Computed values

When alpha-SnO [P4/nmm] is calculated with DFT (LDA), the atomic volume is 16.6 Å³ per atom. Experiment gives SnO (P4/nmm) a volume of 17.46 Å³/atom (diffraction).
We ran DFT-PBE on Mn3Pd3AsP2 [P-62m] and found that its calculated VBM–CBM gap is 0.00 eV.
We ran DFT-r2SCAN on MgSnN$_2$ [R3m] and found that its atomic volume is 14.1 Å³ per atom.
We ran DFT (LDA) on WSSe [R3m] (remark: doubtful: it includes the strain energy of another functional's geometry) and found that its ΔE$_f$ is -0.80 eV atom⁻¹.
We ran DFT-PBEsol on ZrMoN2 [R-3m] and found that its electronic density of states near the Fermi level (within about 0.2 eV) is 0.528 states/eV per atom and its average Fermi velocity is 4.953 10⁵ m/s.
When InAuO [P4/mmm] is calculated with DFT-r2SCAN (remark: doubtful: it relaxed to a cell whose proportions differ from the given one's by over 8%), the ΔE$_f$ is -0.02 eV atom⁻¹.
When RbFeCl3 [P63/mmc] is calculated with DFT-r2SCAN, the magnetic moment per atom is 0.80 μB/atom.
When Cu$_2$CdTiS$_4$ [I-42m] is calculated with DFT-PBEsol, the softest optical mode frequency at q = 0 (negative if unstable) is 58.59 1/cm.
We ran DFT-PBE on Pb2ZnSTe2 [P3m1] and found that its atomic volume is 36.0 Å³ per atom.
We ran PBEsol0 on C [Fd-3m] (+3.6% biaxial strain in the (001) plane) and found that its calculated VBM–CBM gap is 4.68 eV. In experiments on unstrained C (diamond, Fd-3m), the band gap is 5.6 eV (300 K).
We ran DFT-PBEsol on CoCu [Pmm2] and found that its lattice parameter a is 2.465 Å, its b-axis length is 3.543 Å, its c-axis lattice parameter is 7.453 Å, its mass per unit volume is 9.373 g cm⁻³ and its average distance from each atom to its closest neighbor is 2.444 Å.
We ran PET-MAD-S 1.6 (machine-learned potential) on Nb$_2$CN [R-3m] (-0.8% uniaxial strain along [0001]) and found that its softest optical mode frequency at q = 0 (negative if unstable) is 161.2 1/cm.